CuGaS2 (I-42d): theory against experiment

Lattice thermal conductivity at 300 K
- calculated, Boltzmann equation in PET-MAD, on a structure that the potential relaxed and DFT didn't, by the Boltzmann equation in a learned potential: 7.61 W/(m K)
- lab: 9.3 W/(m K) (thermal conductivity, 295 K)